Calculated properties

Ti2NbSSe5 (space group P3m1, No. 156) (+2% biaxial strain in the (0001) plane) was studied in rev-vdW-DF2, where its theoretical band gap equals 0.00 eV.

Bi2CaS4 (space group I422, No. 97) (on the lattice of CaIn2S4) was studied in PBEsol+D3(BJ), where its theoretical band gap equals 0.00 eV.

Within optB88-vdW, rutile MgF2 (space group P42/mnm) is found to have a volume of 11.3 Å³ per atom. Experimentally, it has a volume of 10.73 Å³/atom (diffraction).

Within DFT (PBEsol), Pb3CaGe2O8 (space group C2, No. 5) (-1% uniaxial strain along [010]) is found to have an energy relative to the unstrained cell of 0.523 meV/atom and a uniaxial stress, positive in tension of -1.124 GPa.

PtCoSr3O6 (space group R-3c, No. 167) was studied in hybrid DFT (HSE06), where its largest spin moment on one atom equals 2.688 μB.

Within PET-OMat-S (machine-learned potential), NiZn2K3Na3O6 (space group P31m, No. 157) (remark: without LO-TO splitting) is found to have a highest zone-center phonon of 647 cm⁻¹.

Within MACE-MPA-0 (machine-learned potential), Pt8Pd2CoMn (space group I4mm, No. 107) is found to have a lowest optical phonon at the zone centre (negative if imaginary) of 53.83 cm⁻¹.

RuLa2LiO6 (space group C2/m, No. 12) (-2.4% biaxial strain in the (001) plane) was studied in DFT (r2SCAN), where its magnetic moment equals 0.30 μB per atom.